Calculated properties

We ran SevenNet-l3i5 (machine-learned potential) on CaSe (space group #225) (on the lattice of PbSe) (remark: without LO-TO splitting) and found that its ω_max(Γ) is 113 cm-1. Experimentally, unstrained CaSe (Fm-3m) has a highest zone-centre phonon of 168 cm⁻¹ (single crystal, infrared reflection).
We ran PET-OMat-S (machine-learned potential) on Ni2VSb (space group #225) (remark: without LO-TO splitting) and found that its ω_max(Γ) is 177 cm-1.
When GeAs2S2Te2 (space group Imm2) is calculated with PET-OMat-S (machine-learned potential) (remark: without LO-TO splitting), the ω_max(Γ) is 330 cm-1.
We ran PBEsol on BiAlO3 (space group #167) (remark: without LO-TO splitting) and found that its ω_max(Γ) is 722 cm-1.
We ran PBEsol on PtS-type PtO (on the lattice of PdO) (remark: doubtful: two programs disagree under PBEsol; without LO-TO splitting) and found that its ω_max(Γ) is 627 cm-1. When unstrained PtO (P42/mmc) is measured, the highest zone-centre phonon is 657 cm⁻¹ (B1g, highest of Raman-active modes only, Raman scattering).
When InAlPSb (space group #156) is calculated with PBE (remark: without LO-TO splitting), the ω_max(Γ) is 322 cm-1.
When NaBiF2Br2 (space group #99) (-1% biaxial strain in the (001) plane) is calculated with SevenNet-l3i5 (machine-learned potential) (remark: without LO-TO splitting), the ω_max(Γ) is 270 cm-1.
We ran PET-OMat-S+D3(BJ) (machine-learned potential) on MgZnTe2 (space group #156) (remark: without LO-TO splitting) and found that its ω_max(Γ) is 270 cm-1.